| Compound | Symmetry | System | expt. | Method | Remark | Result |
|---|---|---|---|---|---|---|
| In2Al2AsSb3 | P-4m2 | - | - | PBEsol | - | mean atomic volume 30 Å³ per atom |
| PbAg<sub>2</sub>S<sub>2</sub> | P-3m1 | - | - | r2SCAN | without LO-TO splitting | top zone-centre optical mode 248 1/cm |
| Cs2KZrOH5 | I4mm | -0.5% uniaxial strain along [100] | - | HSE06 | - | calculated direct band gap 3.751 eV |
| PdCu<sub>3</sub> | P6<sub>3</sub>/mmc | - | - | r2SCAN | - | mean density of states in a window of roughly ±0.2 eV centred on E<sub>F</sub> 0.323 states/eV per atom |
| In<sub>2</sub>AlAsSb<sub>2</sub> | P3m1 | (0001) plane strained biaxially by -1% | - | HSE06 | - | calculated direct band gap 0.210 eV; strain energy per atom 2.136 meV/atom; average in-plane normal stress (+ tensile, − compressive) -1.128 GPa |
| δ-TaNi<sub>3</sub> | - | - | - | HSE06 | - | lowest ω<sub>opt</sub>(Γ) (< 0 if imaginary) 106.9 1/cm |
| MgScIrSi | F-43m | - | - | r2SCAN | - | density 7.831 g/cm³; avg. NN distance r<sub>NN</sub> 2.712 Å; length of lattice vector a 6.262 Å; average nearest-neighbor distance at the 8-coordinate Si site 2.712 Å |
| LiScAgAl | F-43m | - | - | rev-vdW-DF2 | - | v<sub>L</sub> (polycrystal) 5.474 km s⁻¹; aggregate shear-wave velocity V<sub>S</sub> 3.180 km s⁻¹; θ<sub>D</sub>^el 409.1 K |
| Y2ZnPd3 | R-3m | - | - | r2SCAN | without LO-TO splitting | top zone-centre optical mode 250 1/cm |
| L12 TaRh<sub>3</sub> | - | -2.4% [110] uniaxial strain | unstrained TaRh3 (Pm-3m): volume 14.38 Å³/atom (diffraction) | PET-OMAD-S (machine-learned potential) | - | mean atomic volume 14 Å³ per atom |
| WAg<sub>3</sub> | Pmmm | - | - | EAM (force field) | without LO-TO splitting | top zone-centre optical mode 175 1/cm |
| fluorite-type platinum dialuminide | Fm-3m | - | band gap 0 eV (a metal, no gap) | r²SCAN+SOC | - | calculated electronic band gap 0.0 eV |
| TiGeO<sub>4</sub> | I-4m2 | (110) plane strained biaxially by -1.2% | - | r2SCAN | - | strain energy per atom 2.753 meV/atom; average in-plane normal stress (+ tensile, − compressive) -3.367 GPa |
| AlBN<sub>2</sub> | Pm | - | - | r²SCAN+rVV10 | - | shortest N nearest-neighbour distance 1.369 Å; longest N–neighbour distance in the first coordination sphere 1.607 Å |
| YCo<sub>2</sub>Ge<sub>2</sub> | I4/mmm | (001) plane strained biaxially by -3% | - | r2SCAN | - | mean atomic volume 15 Å³ per atom |
| MgCd3SSe3 | R3m | +2% biaxial strain in the (0001) plane, other dimensions held | - | DD-RSH-CAM | - | calculated direct band gap 2.258 eV |